Computed values

compound, space group, system, measured, method, remark, result
NbAu₂, P6/mmm, "Li-for-Nb substitution, 1 in 9", -, MACE-MPA-0 (machine-learned potential), -, substitution energy 0.0 eV
(1 0 0) CrB-type scandium monosilicide surface, Cmcm, 7.9 Å film, -, PET-MAD-S 1.6 (machine-learned potential), -, surface energy σ 1.9 J/m2
(1 0 0) hafnium monoboride surface, Cmcm, 10.5 Å film, -, BEEF-vdW, -, density of states N(E) averaged over approximately E_F ± 0.2 eV 0.447 states/eV per atom
FrTl2F7, Cmmm, "neutral F interstitial, 30-atom cell, from the pure elements", -, PBEsol, -, formation energy E_f 0.9 eV
La₃Cu₈Zn, P3m1, "neutral Zn antisite on the Cu site (next to 6 Cu, 5 La and 1 Zn), 36-atom cell, from the pure elements", -, PBEsol, -, formation energy E_f -0.4 eV
Ba₃SrNb₂O₉, P3̄m1, "Sc-for-Nb substitution, 1 in 4", -, r2SCAN, -, substitution energy 3.7 eV
(1 0 1) Y₅RuCu₄ surface, P4/mmm, 10.0 Å film, -, BEEF-vdW, doubtful, density of states N(E) averaged over approximately E_F ± 0.2 eV 0.837 states/eV per atom
PrAgSb₂, P4/nmm, -, "ordered moment = 2.95 μB (for Pr, 1.4 K, neutron powder diffraction)", HSE06, -, density of states N(E) averaged over approximately E_F ± 0.2 eV 0.844 states/eV per atom; spin polarization ratio near the Fermi energy 71.78 %; maximum local spin moment 2.201 μ_B